{"formula": "Ruddlesden-Popper Ba₂PbO₄", "sg": "I4/mmm", "xc": "GGA-PBE", "lattice constant a [Å]": 4.392, "lattice constant c [Å]": 13.42, "density [g/cm³]": 7.000, "mean distance to the nearest neighbour [Å]": 2.305, "experimental value": "a = 4.296, c = 13.229 Å (diffraction), density = 7.34 g/cm³ (tetragonal)"}
{"formula": "osbornite (TiN)", "case": "+1% uniaxial deformation along [111]", "xc": "GGA-PBE", "lattice constant a [Å]": 4.256, "density [g/cm³]": 5.330, "mean distance to the nearest neighbour [Å]": 2.128, "shortest distance from Ti to its first shell of neighbours [Å]": 2.128, "longest distance from Ti to its first shell of neighbours [Å]": 2.128, "mean transverse strain [%]": -0.256, "experimental value": "unstrained TiN (Fm-3m): density = 5.43 g/cm³ (theoretical density); unstrained TiN (rock-salt (NaCl type), Fm-3m): a = 4.241 Å (298 K, X-ray diffraction)"}
{"formula": "Ni₂O₂Se", "sg": "I4₁md", "case": "at 4.5 GPa", "xc": "r²SCAN", "lattice constant a [Å]": 5.297, "lattice constant c [Å]": 8.510, "density [g/cm³]": 6.352, "mean distance to the nearest neighbour [Å]": 1.959, "mean distance from the Ni site to its 3 nearest neighbours [Å]": 1.879}
{"formula": "YMnAl3", "sg": "Pnma", "xc": "GGA-PBE", "lattice constant a [Å]": 8.375, "lattice constant b [Å]": 4.035, "lattice constant c [Å]": 10.88}